crystal, symmetry, method, remark, formation energy per atom [eV/atom], observed
Mo2Nb, I4/mmm, DFT (PBEsol), -, -0.11, -
NiAlBN, P4/nmm, MACE-MPA-0 (machine-learned potential), -, -0.35, -
LiRbS, P4/nmm, DFT-LDA, -, -1.35, -
vacancy-ordered double perovskite Rb2PtCl6, Fm-3m, PET-OMat-S (machine-learned potential), -, -1.43, formation enthalpy -1245.6 kJ/mol (298 K)
Sr3CdO4, Pm-3m, DFT (PBEsol), -, -2.37, -
HfSiO4, I41/amd, r2SCAN meta-GGA, -, -3.53, "formation enthalpy -2050 kJ/mol (powder, 298 K, drop solution calorimetry)"
HfTaC, P3m1, DFT (PBEsol), -, -0.64, -
molybdenum diphosphide (MoP2), P6/mmm, rSCAN, doubtful: it includes the strain energy of another functional's geometry, 0.54, -
Al2MgSe4 spinel, -, DFT (PBE), -, -0.95, -
InBN2, P-4m2, DFT (PBEsol), -, -0.12, -
PbSr3Se4, Pm-3m, PET-OMAD-S (machine-learned potential), -, -1.70, -
WVN, R3m, DFT (PBEsol), -, -0.59, -
Zr3CN2, P-3m1, PET-MAD-S 1.6 (machine-learned potential), -, -1.72, -
AlIn2ScN4, Cmmm, DFT-LDA, -, -0.85, -
TaMo2C2N, P-3m1, SevenNet-l3i5 (machine-learned potential), -, -0.19, -
SnPb3Te4, Pm-3m, DFT (PBEsol), -, -0.35, -